Calculations on Ga3 In3 Se1 Te5 in Cm with HSE06+D3(BJ) yield a calculated largest energy gap near the Fermi level of 1.448 eV and a calculated E$_{gap}$ (HOMO-LUMO) of 1.448 eV.
Calculations on Ru substituting for Mg (4-fold site) in Mg2SiO4 in Cmc21 (1 in 12) with r2SCAN meta-GGA (remark: doubtful) yield a calculated largest energy gap near the Fermi level of 2.221 eV. In experiments on undoped Mg2SiO4 (forsterite, Pnma), the band gap is 8.4 eV (single crystal).
Calculations on Al replacing vanadium in palmierite-type Sr$_{3}$V$_{2}$O$_{8}$ (1 out of 8) with GGA-PBEsol yield a calculated largest energy gap near the Fermi level of 3.371 eV and a calculated E$_{gap}$ (HOMO-LUMO) of 0.000 eV. Measurements on undoped Sr3V2O8 (R-3m) find a band gap of 3.45 eV (powder, 295 K, UV-visible diffuse reflectance).
With AM05, we obtain for As2 Mg1 in I4$_{1}$22 a calculated largest energy gap near the Fermi level of 0.801 eV and a calculated E$_{gap}$ (HOMO-LUMO) of 0.801 eV.
With HSE06 hybrid DFT, we obtain for a neutral N self-interstitial in Ga1 In6 N8 Sc1 in Pm (periodic cell with 32 atoms) a calculated largest energy gap near the Fermi level of 0.840 eV, a calculated E$_{gap}$ (HOMO-LUMO) of 0.840 eV, a total spin moment per cell of 1 Bohr magnetons and a highest spin magnetic moment among all atomic sites of 0.307 Bohr magnetons.
With HSE06 hybrid DFT, we obtain for B replacing Si in Hf1 O7 Si2 Sn1 in C2 (16.7% B doping) a calculated largest energy gap near the Fermi level of 1.933 eV, a calculated E$_{gap}$ (HOMO-LUMO) of 1.512 eV, a total spin moment per cell of 1 Bohr magnetons and a highest spin magnetic moment among all atomic sites of 0.234 Bohr magnetons.
With rVV10, we obtain for the neutral H vacancy in Cu$_{2}$PtC$_{6}$N$_{8}$H$_{6}$ in P$\bar{3}$m1 (periodic cell with 69 atoms) a calculated largest energy gap near the Fermi level of 1.608 eV and a calculated E$_{gap}$ (HOMO-LUMO) of 0.473 eV.
With r²SCAN+D3(BJ)-ATM, we obtain for a sheet of CaBi2S4 a calculated largest energy gap near the Fermi level of 2.005 eV and a calculated E$_{gap}$ (HOMO-LUMO) of 2.005 eV.
Calculations on a neutral N interstitial in Al2NP in Pmn21 (32-atom cell) with DFT-LDA (remark: doubtful) yield a calculated largest energy gap near the Fermi level of 0.302 eV.
With SCAN, we obtain for the neutral Hf vacancy in Hf1 K2 O6 Te1 in Fm$\bar{3}$m (periodic cell with 40 atoms) a calculated largest energy gap near the Fermi level of 2.680 eV and a calculated E$_{gap}$ (HOMO-LUMO) of 0.000 eV.
With DD-RSH-CAM, we obtain for the neutral As vacancy (site 3 of 5) in Al7 As5 P2 in Cm (periodic cell with 42 atoms) a calculated largest energy gap near the Fermi level of 0.809 eV, a calculated E$_{gap}$ (HOMO-LUMO) of 0.573 eV, a total spin moment per cell of 1 Bohr magnetons and a highest spin magnetic moment among all atomic sites of 0.067 Bohr magnetons.
With MS-PBEl, we obtain for F replacing O (site 2 of 4) in O4 Sc2 Zn1 in R3m (1 out of 16) a calculated largest energy gap near the Fermi level of 3.521 eV and a calculated E$_{gap}$ (HOMO-LUMO) of 0.000 eV.
Calculations on Au substituting for Hg in CdHgS2 in R-3m (1 in 7) with r2SCAN meta-GGA yield a calculated largest energy gap near the Fermi level of 1.093 eV and a calculated E$_{gap}$ (HOMO-LUMO) of 0.000 eV.
With r²SCANh, we obtain for Ge1 Na2 S3 in P2$_{1}$/c a calculated largest energy gap near the Fermi level of 3.681 eV and a calculated E$_{gap}$ (HOMO-LUMO) of 3.681 eV.
Calculations on N replacing O in Ag1 O8 Pd6 Y1 in Pm$\bar{3}$ (1 out of 16) with HSE06 hybrid DFT yield a calculated largest energy gap near the Fermi level of 0.497 eV, a calculated E$_{gap}$ (HOMO-LUMO) of 0.497 eV and a highest spin magnetic moment among all atomic sites of 0.536 Bohr magnetons.
Calculations on Ga substituting for Mn in K6MnTe4 in P63mc (1 in 4) with TASK yield a calculated largest energy gap near the Fermi level of 1.714 eV and a calculated E$_{gap}$ (HOMO-LUMO) of 0.580 eV.
Calculations on Sn replacing Si (site 1 of 7) in 21R-SiC in R3m (3.57% Sn doping) with HSE06 hybrid DFT yield a calculated largest energy gap near the Fermi level of 2.581 eV and a calculated E$_{gap}$ (HOMO-LUMO) of 2.581 eV. In the lab, undoped SiC (21R, R3m) shows a band gap of 2.86 eV (exciton energy gap, at 4.2 or 6 K).
Calculations on Si replacing Cu in Cu2 S4 Sn1 Zn1 in I$\bar{4}$2m (1 out of 8) with GGA-PBEsol yield a calculated largest energy gap near the Fermi level of 0.204 eV and a calculated E$_{gap}$ (HOMO-LUMO) of 0.000 eV.
With r2SCAN meta-GGA, we obtain for S replacing P in In1 K2 Na1 P2 in C2/c (1 out of 8) a calculated largest energy gap near the Fermi level of 1.366 eV and a calculated E$_{gap}$ (HOMO-LUMO) of 0.000 eV.
Calculations on Ge substituting for Ga in rhombohedral LaGaO3 in R-3c (1 in 6) with DFT-LDA yield a calculated largest energy gap near the Fermi level of 2.371 eV and a calculated E$_{gap}$ (HOMO-LUMO) of 0.000 eV. In experiments on undoped LaGaO3 (Pnma), the band gap is 4.4 eV.
Calculations on Co replacing Fe in Fe2 O5 Ti1 in C2/c (1 out of 8) with DD-r²SCANH yield a calculated largest energy gap near the Fermi level of 1.671 eV, a calculated E$_{gap}$ (HOMO-LUMO) of 1.671 eV, a total spin moment per cell of 1 Bohr magnetons and a highest spin magnetic moment among all atomic sites of 3.946 Bohr magnetons. When undoped Fe2 O5 Ti1 (pseudobrookite, Cmcm) is measured, the band gap is 2.3 eV.
Calculations on P replacing S (site 2 of 2) in Ag2 S3 Sn1 Te1 Zn1 in P1 (1 out of 15) with mBEEF yield a calculated largest energy gap near the Fermi level of 0.368 eV and a calculated E$_{gap}$ (HOMO-LUMO) of 0.000 eV.
With r2SCAN meta-GGA, we obtain for Ca replacing Mg in Mg1 Te3 Zn2 in P2$_{1}$ (1 out of 4) a calculated largest energy gap near the Fermi level of 2.005 eV and a calculated E$_{gap}$ (HOMO-LUMO) of 2.005 eV.
Calculations on the neutral O interstitial in Cd1 S2 Zn1 in P$\bar{4}$m2 (periodic cell with 32 atoms) with MS-B86bl yield a calculated largest energy gap near the Fermi level of 1.609 eV and a calculated E$_{gap}$ (HOMO-LUMO) of 1.609 eV.
Calculations on Mg1 O7 S1 Sn2 Zn3 in Cm (small pair separation) with GGA-PBEsol (remark: doubtful: the cells may differ in a second way, such as a distortion that only some of them made, so their differences needn't come from the stated change) yield a calculated largest energy gap near the Fermi level of 1.028 eV and a calculated E$_{gap}$ (HOMO-LUMO) of 1.028 eV.
Calculations on As3 Cd6 P9 Si5 Sn1 in P1 (small pair separation) with r2SCAN meta-GGA yield a calculated largest energy gap near the Fermi level of 1.538 eV and a calculated E$_{gap}$ (HOMO-LUMO) of 1.538 eV.
Calculations on Bi substituting for Te in Hf4S7Te in Pm (1 in 4) with HSE06+D3(BJ) (remark: doubtful) yield a calculated largest energy gap near the Fermi level of 0.265 eV.
Calculations on Ba1 O12 Sc2 Se4 in P$\bar{1}$ with B3PW91 yield a calculated largest energy gap near the Fermi level of 5.946 eV and a calculated E$_{gap}$ (HOMO-LUMO) of 5.946 eV.
With HSE06 hybrid DFT, we obtain for Ta replacing Nb in palmierite-type Ba$_{3}$Nb$_{2}$O$_{8}$ (1 out of 4) a calculated largest energy gap near the Fermi level of 6.140 eV and a calculated E$_{gap}$ (HOMO-LUMO) of 6.140 eV.
With GGA-PBEsol, we obtain for a neutral Se vacancy (next to 2 Cd and 2 Zn) in Mg2CdZn2Se5 in I-4m2 (30-atom cell) a calculated largest energy gap near the Fermi level of 1.605 eV and a calculated E$_{gap}$ (HOMO-LUMO) of 1.605 eV.
With HSE06+D3(BJ), we obtain for HfZrSSe3 in P-3m1 a calculated largest energy gap near the Fermi level of 0.970 eV and a calculated E$_{gap}$ (HOMO-LUMO) of 0.970 eV.
Calculations on Cu3 Sb4 Y3 in I$\bar{4}$3d with TPSSh yield a calculated largest energy gap near the Fermi level of 0.729 eV and a calculated E$_{gap}$ (HOMO-LUMO) of 0.729 eV.